Ca2FeCrO6 (space group P21/c) by r2SCAN+U => atomic volume 10.8 Å³ per atom
sodium beryllium hydride Na3BeH5 (space group I4/mcm) by r²SCAN => ΔEf -0.30 eV atom⁻¹
Ni6SnS2 (space group I4mm) by r²SCAN => ΔEf -0.26 eV atom⁻¹
rubidium iron chloride Rb2FeCl4 (space group I4/mmm) by r2SCAN+U => maximum local magnetic moment 3.59 μ_B, magnetization 0.00 T, energy gain of the FM state over the most stable alternative spin configuration -40 meV per magnetic atom
O14 S2 Te2 Th2 (space group P2_1/c) by HSE06 => calculated bandgap energy 5.52 eV
manganese rhodium arsenide Mn4Rh5As (space group P4/m) by r²SCAN => ΔEf -0.47 eV atom⁻¹
cesium lead actinium sulfide Cs2PbAc2S5 (space group R3m) by r2SCAN+rVV10 => ΔEf -1.87 eV atom⁻¹
TaRe2 (space group P63/mmc) by r²SCAN => ΔEf -0.17 eV atom⁻¹
MgCd2WO6 (space group R3) by HSEsol => calculated bandgap energy 4.06 eV
Ag1 Cl1 Sr1 Te1 (space group P4/nmm) by r2SCAN+rVV10 => atomic volume 26.3 Å³ per atom
potassium manganese nitride KMnN2 (space group Pnma) by r²SCAN => ΔEf -0.34 eV atom⁻¹
H4 N2 Zn1 (space group I-42d) by PBE => atomic volume 10.5 Å³ per atom; vs experimental value: H4 N2 Zn1 (I41/acd): volume = 8.73 Å³/atom (diffraction)
intermetallic YTi3Pt (space group P4/nmm) by optB86b-vdW => magnetization M 0.00 μB per atom
LiTiRuSb (space group F-43m) by r²SCAN => atomic volume 15.2 Å³ per atom
MgTa2O6 (space group P42/mnm) by r²SCAN => calculated density 7.81 g/cc, decomposition energy ΔEd (compound minus competing phases) 6 meV/atom, atomisation energy per atom 6.99 eV atom⁻¹
intermetallic SrCd2 (space group Fd-3m) by r²SCAN => ΔEf -0.34 eV atom⁻¹